MgBi2HfO6 (R3) by DFT (LDA) => crystallographic density D_x 9.242 g/cm³, mean nearest-neighbor separation 2.085 Å, a-axis length 5.640 Å, cell length c 14.03 Å, average distance from the Hf site to its 6 nearest neighbors 2.069 Å
ScPb2AsO6 (P4/mmm) by DFT (PBEsol) => crystallographic density D_x 8.413 g/cm³, mean nearest-neighbor separation 2.071 Å, a-axis length 4.005 Å, cell length c 7.755 Å, average distance from the Sc site to its 6 nearest neighbors 2.045 Å
InScAsCl (R3m) by rev-vdW-DF2 => crystallographic density D_x 3.828 g/cm³, mean nearest-neighbor separation 2.634 Å, a-axis length 4.061 Å, cell length c 24.62 Å, average distance from the Sc site to its 3 nearest neighbors 2.545 Å
CuTlSe2 (I-42d) by DFT (r2SCAN) => crystallographic density D_x 6.875 g/cm³, mean nearest-neighbor separation 2.488 Å, a-axis length 5.892 Å, cell length c 11.85 Å, average distance from the Tl site to its 4 nearest neighbors 2.721 Å; vs experiment: density = 7.11 g/cm³ (chalcopyrite, L.T.), a = 5.844, c = 11.65 Å (chalcopyrite, 298 K, low-temperature form)
Ge7Sn (R3) by DFT (LDA) => crystallographic density D_x 6.063 g/cm³, mean nearest-neighbor separation 2.471 Å, a-axis length 10.02 Å, cell length c 5.927 Å, average distance from the Sn site to its 4 nearest neighbors 2.651 Å
Sr3Hf2TaO9 (P4/mmm) by DFT (r2SCAN) => crystallographic density D_x 7.684 g/cm³, mean nearest-neighbor separation 2.202 Å, a-axis length 4.078 Å, cell length c 12.28 Å, average distance from the Ta site to its 6 nearest neighbors 2.031 Å
Ca2H3PO6 (P-62m) by DFT (r2SCAN) => crystallographic density D_x 2.793 g/cm³, mean nearest-neighbor separation 1.397 Å, a-axis length 6.498 Å, cell length c 3.416 Å, average distance from the P site to its 3 nearest neighbors 1.475 Å
cubic K3Sb (Fm-3m) by DFT (PBEsol) => crystallographic density D_x 2.681 g/cm³, mean nearest-neighbor separation 3.636 Å, a-axis length 8.398 Å, average distance from the K site to its 8 nearest neighbors 3.636 Å; vs experiment: density = 2.59 g/cm³ (cubic, X-ray density), a = 8.493 Å (powder)
B2 PdIn by DFT (r2SCAN) => crystallographic density D_x 10.48 g/cm³, mean nearest-neighbor separation 2.834 Å, a-axis length 3.273 Å, average distance from the In site to its 8 nearest neighbors 2.834 Å; vs experiment: a = 3.22 Å (CsCl type)
zinc-blende SiSn by DFT (PBEsol) => crystallographic density D_x 4.532 g/cm³, mean nearest-neighbor separation 2.595 Å, a-axis length 5.992 Å, minimum pair distance r_min around Sn sites 2.595 Å
HfZrRe2Si2 (P-62m) by DFT (PBE) => crystallographic density D_x 12.06 g/cm³, mean nearest-neighbor separation 2.590 Å, a-axis length 6.978 Å, cell length c 6.838 Å
K3TeF (Pm-3m), -1.2% biaxial strain in the (001) plane by DFT (PBEsol) => crystallographic density D_x 3.134 g/cm³, mean nearest-neighbor separation 2.803 Å, shortest F nearest-neighbour distance 2.580 Å, distance from fluorine to the furthest atom in its first coordination sphere 2.626 Å, out-of-plane strain normal to (001) 0.585 %
Zn3MgO4 (Cm) by rev-vdW-DF2 => crystallographic density D_x 4.850 g/cm³, mean nearest-neighbor separation 2.015 Å, a-axis length 5.758 Å, b-axis lattice constant 5.600 Å, cell length c 6.041 Å, interaxial angle β in the conventional cell 91.13 °
NiSbS2Te2 (P-6m2) by DFT (PBEsol) => crystallographic density D_x 6.173 g/cm³, mean nearest-neighbor separation 2.606 Å, a-axis length 3.576 Å, cell length c 12.14 Å, average distance from the Ni site to its 6 nearest neighbors 2.325 Å
CuSe (P4/nmm) by PBE+D3(BJ) => crystallographic density D_x 6.637 g/cm³, mean nearest-neighbor separation 2.423 Å, a-axis length 3.698 Å, cell length c 5.214 Å, minimum pair distance r_min around Cu sites 2.423 Å; vs experiment: CuSe (klockmannite (α), P63/mmc): density = 5.99 g/cm³
Cd3Pb2Se4Te (Cm) by DFT (PBE) => crystallographic density D_x 5.732 g/cm³, mean nearest-neighbor separation 2.747 Å, a-axis length 15.02 Å, b-axis lattice constant 4.465 Å, cell length c 12.26 Å, interaxial angle β in the conventional cell 122.6 °
BiI (F-43m) by PBE+D3(BJ) => crystallographic density D_x 5.431 g/cm³, mean nearest-neighbor separation 3.219 Å, a-axis length 7.434 Å, minimum pair distance r_min around Bi sites 3.219 Å
TaNbO5 (Cmcm), at 8 GPa by DFT (PBE) => crystallographic density D_x 5.151 g/cm³, mean nearest-neighbor separation 1.872 Å, shortest Ta nearest-neighbour distance 1.833 Å, distance from tantalum to the furthest atom in its first coordination sphere 1.988 Å, volume change -14.97 %
TiZrO4 (R-3m) by DFT (PBEsol) => crystallographic density D_x 5.628 g/cm³, mean nearest-neighbor separation 2.088 Å, a-axis length 3.515 Å, cell length c 16.80 Å, average distance from the Ti site to its 8 nearest neighbors 2.100 Å; vs experiment: TiZrO4 (orthorhombic, Pbcn): density = 5.15 g/cm³ (theoretical density from unit cell)
Na2LiBiO4 (P-6m2) by DFT (PBE) => crystallographic density D_x 4.727 g/cm³, mean nearest-neighbor separation 2.175 Å, a-axis length 3.823 Å, cell length c 9.043 Å, average distance from the Bi site to its 5 nearest neighbors 2.135 Å
TaSSe (P-6m2) by PBE+D3(BJ) => crystallographic density D_x 8.176 g/cm³, mean nearest-neighbor separation 2.520 Å, a-axis length 3.362 Å, cell length c 24.23 Å
In3Cu5O4 (Pm), at 3 GPa by DFT (PBE) => crystallographic density D_x 6.498 g/cm³, mean nearest-neighbor separation 1.965 Å, shortest Cu nearest-neighbour distance 1.830 Å, distance from copper to the furthest atom in its first coordination sphere 1.952 Å, volume change -11.80 %
InBN2 (P-62m) by r²SCAN+rVV10 => crystallographic density D_x 5.228 g/cm³, mean nearest-neighbor separation 1.630 Å, a-axis length 5.251 Å, cell length c 6.131 Å, average distance from the In site to its 3 nearest neighbors 2.029 Å
Al6AsSb5 (Cm) by DFT (PBEsol) => crystallographic density D_x 4.151 g/cm³, mean nearest-neighbor separation 2.601 Å, a-axis length 14.27 Å, b-axis lattice constant 4.306 Å, cell length c 12.17 Å, interaxial angle β in the conventional cell 115.2 °
4H-SiC (P63mc) by rev-vdW-DF2 => crystallographic density D_x 3.182 g/cm³, mean nearest-neighbor separation 1.892 Å, a-axis length 3.090 Å, cell length c 10.12 Å, minimum pair distance r_min around Si sites 1.891 Å; vs experiment: density = 3.22 g/cm³ (4H, 298 K, from lattice parameters), a = 3.073, c = 10.053 Å (4H, 300 K, X-ray diffraction)
TiN, +0.75% biaxial strain in the (001) plane by DFT (PBEsol) => crystallographic density D_x 5.465 g/cm³, mean nearest-neighbor separation 2.095 Å, shortest Ti nearest-neighbour distance 2.095 Å, distance from titanium to the furthest atom in its first coordination sphere 2.118 Å, out-of-plane strain normal to (001) -0.331 %; vs experiment: unstrained TiN (Fm-3m): density = 5.43 g/cm³ (theoretical density)
LaLuAl2O6 (R32) by DFT (PBE) => crystallographic density D_x 7.228 g/cm³, mean nearest-neighbor separation 1.991 Å, a-axis length 5.338 Å, cell length c 12.96 Å, average distance from the Lu site to its 3 nearest neighbors 2.218 Å
ZrHfSi2 (Pmmn) by DFT (PBE) => crystallographic density D_x 7.486 g/cm³, mean nearest-neighbor separation 2.718 Å, a-axis length 3.909 Å, b-axis lattice constant 7.541 Å, cell length c 4.905 Å, average distance from the Hf site to its 6 nearest neighbors 2.772 Å
CoPt (Pm-3m) by DFT (PBE) => crystallographic density D_x 15.37 g/cm³, mean nearest-neighbor separation 2.613 Å, a-axis length 3.017 Å, average distance from the Pt site to its 8 nearest neighbors 2.613 Å; vs experiment: CoPt (P4/mmm): density = 15.5 g/cm³
Cu4GaAsO8 (I-4m2) by DFT (PBEsol) => crystallographic density D_x 5.694 g/cm³, mean nearest-neighbor separation 1.826 Å, a-axis length 5.570 Å, cell length c 9.903 Å, average distance from the As site to its 4 nearest neighbors 1.730 Å
InSb5Al2N8 (I-4m2) by DFT (PBEsol) => crystallographic density D_x 5.968 g/cm³, mean nearest-neighbor separation 2.038 Å, a-axis length 7.060 Å, cell length c 9.933 Å, average distance from the Sb site to its 4 nearest neighbors 2.287 Å
Fe2TeSe (R-3m) by DFT (PBEsol) (remark: doubtful) => crystallographic density D_x 8.417 g/cm³, mean nearest-neighbor separation 2.410 Å, a-axis length 3.634 Å, cell length c 16.47 Å, average distance from the Fe site to its 6 nearest neighbors 2.516 Å